DFT results

1. C2Hf2NTa (11-20) surface [P3m1], 9.6 Å thick layer: r2SCAN theoretical Eg 0.00 eV
2. FeZn2 (001) surface [Cmcm], 10.5 Å thick layer: HSE06 theoretical Eg 0.00 eV
3. Ga2PdSr (11-20) surface [R-3m], 8.6 Å thick layer: LDA theoretical Eg 0.00 eV
4. ordered AgCl0.5Br0.5 [Fmm2]: HSE06 theoretical Eg 2.70 eV
5. Bi2BrIPb4 [P2/m]: HSE06 theoretical Eg 0.00 eV
6. Ba5In2Zn (010) surface [Pbam], 14.1 Å thick layer: r2SCAN theoretical Eg 0.00 eV
7. AlMgNi2 (110) surface [Fm-3m], 4.1 Å thick layer: HISS theoretical Eg 0.00 eV
8. Cd2SeTe2Zn (100) surface [I-4m2], 11.0 Å thick layer: HSE06 theoretical Eg 2.02 eV
9. Cs2Po5 (001) surface [C2/m], 15.9 Å thick layer: HSE06 theoretical Eg 0.45 eV
10. cobalt ditelluride [C2/m]: PBEsol theoretical Eg 0.00 eV; vs lab value: CoTe2 (Pnnm): band gap = 0 eV (a metal, no gap)
11. Al6AuCuLa6Si4 [P-62m]: HSE06 theoretical Eg 0.00 eV
12. Ta3Nb3Mo2 [R-3m]: HSE12+SOC theoretical Eg 0.00 eV